MnMgTl2O6 [No. 148] | r²SCAN | V/N 11.2 Å3/atom
PaMn2P2 [Pnma] | r²SCAN | formation energy from the elements -0.81 eV/atom
cubic PbTiO3 [Pm-3m] | HSE06 with spin-orbit coupling | E_g,dir − E_g (HSE06+SOC) 0.03 eV | HSE06 band gap reduction due to spin-orbit coupling 0.04 eV
CsCl-type RuSi [No. 221] | r²SCAN | mass per unit volume 8.67 g/cm^3 | formation energy ΔE_cp relative to the most competing phases 10 meV/atom | atomisation energy per atom 6.13 eV/atom | electronic density of states at the Fermi level N(E_F) 0.12 per eV per atom; vs experiment: density = 8.5 g/cm³ (β, B2)
BeNaAs [No. 187] | HSE | computed direct band gap 2.05 eV
K2VCoAs2 [P-4m2] | r²SCAN | V/N 29.0 Å3/atom
wurtzite-stannite SnHgAg2Se4 | r2SCAN+rVV10 | V/N 27.6 Å3/atom; vs experiment: volume = 27.13 Å³/atom (diffraction)
Mn3Pd2F10 [P-421m] | r2SCAN+U | computed band gap E_g 1.47 eV